Simulation summary

VASP (HSE06 on PBE+U geometries) run on Li–O center in Al1Ga19In16N36 (layer thickness 20 nm) finished: level above the valence edge = 0.7459 eV, barrier to electron capture = 0.105 eV, log10 of the SRH lifetime = -8.20 s, log10 of the internal quantum efficiency at 10 A/cm² = -1.28 %
DFT (r2SCAN) run on cubic CuZr2S4 in Fd-3m, No. 227 finished: net magnetic moment = 0.00 μB/atom
hybrid DFT (HSE06) run on TlAlS2 in I4/mcm finished: theoretical band gap = 1.27 eV
HSE06+D3 run on orthorhombic GeS in Pnma, No. 62 finished: theoretical least direct gap = 1.77 eV, density = 4.10 g/cm³, energy above competing phases = -15 meV/atom; vs experimental value: smallest direct gap 1.7 eV (single crystal, 20 K, photoreflectance), density 4.2 g/cm³ (orthorhombic, B16 type)
hybrid DFT (HSE06) run on monoclinic LuBiO2Cl2 in P21/m, No. 11 finished: theoretical band gap = 5.02 eV
DFT (r2SCAN) run on Ca3Y3Pd6H in R3, no spin finished: formation energy = -0.74 eV/atom
r2SCAN+rVV10 run on tetragonal KRuAs in P4/nmm, No. 129 finished: volume = 22.6 Å³/atom
r2SCAN+D4 run on orthorhombic HfZr2Ir3Sb3 in Imm2, No. 44 finished: theoretical band gap = 1.70 eV
r2SCAN+rVV10 run on LiAgO2 in P21/c finished: volume = 11.0 Å³/atom
DFT (PBE) run on cubic LaRh in Pm-3m, No. 221 finished: volume = 23.2 Å³/atom
DFT (r2SCAN) run on tetragonal Zn3S2F2 in I-4m2, No. 119 finished: volume = 16.8 Å³/atom
r2SCAN (on a learned potential's structures, which DFT didn't relax again where its forces were small, with any size correction from that potential's own relaxations) run on spinel MgCo2O4, ion: Mg, by: vacancy, directions: 3 finished: migration barrier for Mg by vacancies in all three directions = 0.53 eV
DFT (r2SCAN) run on Ni23B6 in Fm-3m finished: largest atomic moment = 1.05 μB, magnetisation = 0.00 T, size of the spin polarisation at Fermi level = 0.0 %, lead of parallel spins over the best other order = -18 meV per magnetic atom
DFT (r2SCAN) run on rhombohedral SnSi4O(AsO4)6 in R-3c, No. 167 finished: density = 3.55 g/cm³, energy above competing phases = 33 meV/atom, cohesive energy = 4.91 eV/atom
hybrid DFT (HSE06) run on tetragonal Th3O4Se2 in I4/mmm, No. 139 finished: theoretical band gap = 2.01 eV
r2SCAN+rVV10 run on half-Heusler HfIrSb in F-43m finished: net magnetic moment = 0.00 μB/atom